Ti<sub>3</sub>TaP<sub>4</sub> [R3m, rhombohedral] by r2SCAN => cell volume per atom 15.6 Å3/atom
FeRbCl3 [Imm2, #44] by PBE => cell volume per atom 26.6 Å3/atom
LuAlF<sub>6</sub> [Fm-3m, cubic] by r²SCAN0 => cell volume per atom 15.0 Å3/atom
Cs<sub>3</sub>NaCoH<sub>6</sub> [R-3m, rhombohedral] by r2SCAN => cell volume per atom 23.6 Å3/atom
LaCoH<sub>5</sub> [Immm, orthorhombic] by r2SCAN => cell volume per atom 9.0 Å3/atom
AgYTe2 [P-421m] by r²SCAN+rVV10 => cell volume per atom 29.3 Å3/atom
ordered Hf<sub>1.5</sub>Zr<sub>1.5</sub>N<sub>4</sub> [R3, rhombohedral] by r²SCAN+rVV10 => cell volume per atom 10.8 Å3/atom
HfCo3Si2 [P6/mmm], no spin by r2SCAN => cell volume per atom 12.4 Å3/atom
Lu<sub>3</sub>Ga<sub>3</sub>Cr<sub>2</sub>O<sub>12</sub> [Ia-3d, cubic] by r²SCAN+U => cell volume per atom 11.3 Å3/atom
CsCrCl3 [Cmcm] by r²SCAN+U => cell volume per atom 28.7 Å3/atom; vs experiment: CsCrCl3 (P63mc): volume 28.38 Å³/atom (diffraction)
Cs2Zn2W3O12 [R3] by r2SCAN => cell volume per atom 17.8 Å3/atom
K3NbH6 [P21/c] by r2SCAN => cell volume per atom 17.4 Å3/atom
S<sub>3</sub>O<sub>4</sub>Cl<sub>6</sub> [C2, monoclinic] by r²SCAN+D4 => cell volume per atom 23.8 Å3/atom
RhPdGa [Pnma] by r2SCAN => cell volume per atom 14.1 Å3/atom
Rb2NiBr6 [Fm-3m] by r²SCAN+rVV10 => cell volume per atom 29.1 Å3/atom
ScMnP [Pnma, orthorhombic] by r2SCAN => cell volume per atom 15.3 Å3/atom